According to DFT (r2SCAN), As4 Si2 Zr3 (P4/nmm, No. 129) has a calculated band gap of 0.0 eV.

According to DFT (r2SCAN), Al1 Nb1 O3 (P2_1, No. 4) has a calculated band gap of 1.9 eV.

According to r²SCANh, As7 Cu23 Po1 S32 Zn1 (Cm, No. 8) has a calculated band gap of 0.9 eV.

At the GW (G0W0@r²SCAN) level, La3 S6 Sb1 (P6_3, No. 173) (start: r²SCAN) shows a calculated band gap of 2.9 eV.

According to r²SCAN+rVV10, Bi2 Cd1 O4 (P4_2/mbc, No. 135) has a calculated band gap of 3.0 eV.

According to DFT (r2SCAN), O4 Th1 Ti1 (I4_1/amd, No. 141) has a calculated band gap of 4.3 eV.

At the DFT (r2SCAN) level, ScVGe (P4/nmm) shows a calculated band gap of 0.0 eV.

According to r²SCAN+rVV10, Ba6 Pt2 Se1 (C2/m, No. 12) has a calculated band gap of 0.0 eV.

At the r²SCAN+rVV10 level, Mo1 S2 Se2 W1 (P-6m2, No. 187) shows a calculated band gap of 0.9 eV. Experimentally, Mo1 S2 Se2 W1 (alloy, P63/mmc) has an optical gap of 1.74 eV (nanostructure, UV-Vis absorbance).

At the hybrid DFT (HSE06) level, Ba1 Se1 Sn1 Te1 (P4/nmm, No. 129) shows a calculated band gap of 1.1 eV.

At the hybrid DFT (HSE06) level, Cu1 H4 O4 Rb1 (C2/m, No. 12) shows a calculated band gap of 3.2 eV.

According to hybrid DFT (HSE06), Ca1 H1 N1 O1 Sr2 (Pnma, No. 62) has a calculated band gap of 3.1 eV.

According to hybrid DFT (HSE06), B14 Ba1 Ge4 K2 N14 (P1, No. 1) has a calculated band gap of 1.6 eV.

According to hybrid DFT (HSE06), As1 Cs2 Na1 (P6_3/mmc, No. 194) has a calculated band gap of 1.0 eV.

At the hybrid DFT (HSE06) level, Dy1 Rb1 S2 (R-3m, No. 166) (remark: 4f levels left out) shows a calculated band gap of 3.2 eV.

At the r²SCAN+U level, PtWO4 (P-1) shows a calculated band gap of 0.9 eV.